The (11-20) surface of GaAl2Sb3 [P3m1] (6.5 Å film) was studied in DFT (PBEsol), where its work function equals 4.81 eV. Within MACE-MPA-0 (machine-learned potential), a neutral vacant O site (site 2 of 6) in orthorhombic Zr3NbO8 [Pmm2] (relative to the pure elements, supercell of 24 atoms) is found to have a defect formation energy of 5.86 eV. The (11-20) surface of MgFeO2 [R-3m] (4.4 Å film) was studied in DFT (PBEsol), where its mean distance to the nearest neighbour equals 2.017 Å, its distance between the film's outermost nuclei equals 2.896 Å and its shortest distance between two atoms equals 1.994 Å. W on the Mo site in trigonal NbMoS2Se2 [P3m1] (on 1 of 4 sublattice sites) was studied in PBE+D3(BJ) (remark: doubtful), where its density of states within about 0.4 eV of the Fermi level equals 0.386 states/eV per atom. Within DFT-LDA, a nanosheet of trigonal ZrSeTe [P3m1] (3-layer slab) is found to have a cleavage energy of 0.27 J/m2. orthorhombic NiPt2Pd3Si3 [Amm2] was studied in PET-OMat-S (machine-learned potential), where its bulk modulus equals 176 GPa. Within DFT-LDA, trigonal Ti2Si3C5 [P3m1] is found to have a calculated widest gap near the Fermi level of 1.033 eV and a calculated gap between filled and empty levels of 1.033 eV. the monoclinic ordered Sn0.2Ge0.8 (100) surface [C2/m] (H-capped slab of thickness 6.1 Å) was studied in DFT (PBE), where its ionization energy equals 4.78 eV. Within DFT (PBE), a neutral vacant As site in orthorhombic GaAs [Cmc2_1] (biaxially strained by +1% in the (10-10) plane, cell of 32 atoms) is found to have a calculated widest gap near the Fermi level of 0.217 eV and a calculated gap between filled and empty levels of 0.000 eV. As measured, undoped GaAs (F-43m) has a band gap of 1.4 eV (300 K). Within SevenNet-l3i5 (machine-learned potential), tetragonal LiInO2 [I4_1/amd] is found to have a volume of 11.4 Å³/atom. rhombohedral ordered GeSe0.25S0.75 [R3m] was studied in rev-vdW-DF2, where its mean electron mass equals 0.48 m_e. A nanosheet of monoclinic NbZrS2Te2 [P2/m] (1L nanosheet) was studied in DFT-LDA (remark: doubtful: the k-mesh, or the interpolation on it, may be too coarse), where its density of states within about 0.2 eV of the Fermi level equals 0.638 states/eV per atom. Within r2SCAN+rVV10, the trigonal TiO2 (10-11) surface [P3_121] (3.9 Å thin film) is found to have an ionization energy of 7.80 eV. As measured, TiO2 (phase not stated) has an ionisation energy of 7.3 eV. Within r2SCAN+rVV10, Pb on the In site (site 2 of 2) in trigonal In2Ga3AlN6 [P3m1] (on 1 of 8 sublattice sites) (remark: doubtful) is found to have a net spin moment of the cell of 0.125 μB and a largest spin moment on one atom of 0.037 μB. Within DFT (PBE), the monoclinic HfO2 (100) surface [C2/m] (12.6 Å thin film) is found to have an electron affinity of 2.16 eV. As measured, HfO2 (phase not stated) has an electron affinity of 2.7 eV. Within SevenNet-0 (machine-learned potential), a neutral vacant O site in orthorhombic NaCuO2 [Cmcm] (relative to the pure elements, supercell of 32 atoms) is found to have a defect formation energy of 1.93 eV. A neutral vacant Si site (next to 1 Ge and 3 Si) in rhombohedral ordered Ge0.25Si0.75 [R3m] (28-atom simulation cell) was studied in DFT (PBEsol) (remark: doubtful: the moment doesn't fit the electron count, so bands are partly filled on this k-mesh), where its net spin moment of the cell equals 0.666 μB and its largest spin moment on one atom equals 0.034 μB. Within HSE06@PBE, the trigonal Zn3SSe2 (11-20) surface [P3m1] (8.0 Å thin film) is found to have an ionization energy of 6.56 eV. Within DFT (PBE), a neutral vacant Al site (site 2 of 3) in rhombohedral ordered Ga0.5Al1.5O3 [R3] (40-atom simulation cell) is found to have a calculated widest gap near the Fermi level of 4.382 eV and a calculated gap between filled and empty levels of 0.000 eV. In the lab, Ga0.5Al1.5O3 (alloy, R-3c) shows a band gap of 7.88 eV (film, XPS energy-loss onset). Zr substituting for La (15-fold site) in LaSi [Cmcm] (25% Zr) was studied in DFT (PBE), where its density of states within about 0.4 eV of the Fermi level equals 0.703 states/eV per atom. Within HSE06@PBE, the monoclinic ordered Ge0.5Si0.5O2 (001) surface [P2_1] (7.0 Å thin film) is found to have an ionization energy of 9.50 eV. the monoclinic ordered NbAs0.5P0.5 (010) surface [Pc] (4.8 Å thin film) was studied in DFT (PBE), where its surface energy equals 1.66 J/m2. Within DFT (PBEsol), a neutral vacant Pb site in orthorhombic ordered PbZr0.5Ti0.5O3 [Amm2] (30-atom simulation cell) is found to have a mean outward shift of the defect site's first shell of neighbours of 0.215 Å and a largest shift of a host atom of 0.736 Å. Within DFT (PBEsol), the rhombohedral Nb4C3 (11-20) surface [R3m] (4.7 Å thin film) is found to have a density of states within about 0.2 eV of the Fermi level of 0.666 states/eV per atom. trigonal NbSnS4 [P-3m1] was studied in DFT-LDA, where its density of states within about 0.4 eV of the Fermi level equals 0.310 states/eV per atom. the tetragonal Cu2TlTe2 (101) surface [I4/mmm] (11.7 Å thin film) was studied in DFT-LDA (remark: doubtful: it includes the strain energy of another functional's geometry), where its surface energy equals 0.37 J/m2. rhombohedral ordered Mg0.125Hg0.375Zn0.5S [R3m] was studied in r2SCAN meta-GGA, where its energy of formation equals -0.74 eV/atom. A neutral Zr vacancy in ZrTi3Si4 [Pm] (32-atom cell) was studied in DFT (PBE), where its mean outward shift of the defect site's first shell of neighbours equals -0.119 Å and its largest shift of a host atom equals 0.167 Å. the tetragonal CoCuAl2 (110) surface [P4/mmm] (6.1 Å thin film) was studied in DFT-LDA, where its density of states within about 0.2 eV of the Fermi level equals 0.579 states/eV per atom and its largest spin moment on one atom equals 0.018 μB. orthorhombic YSc3InN5 [Imm2] was studied in DFT (PBEsol), where its energy of formation equals -1.55 eV/atom. Within PBE+D3(BJ), trigonal CeOS [P3m1] is found to have a volume of 19.4 Å³/atom. Within DFT (PBE), Te substituting for Sb (site 4 of 8) in In3Al5Sb8 [Pm] (1 in 16) (remark: doubtful: it includes the strain energy of another functional's geometry) is found to have a substitution energy of 0.27 eV.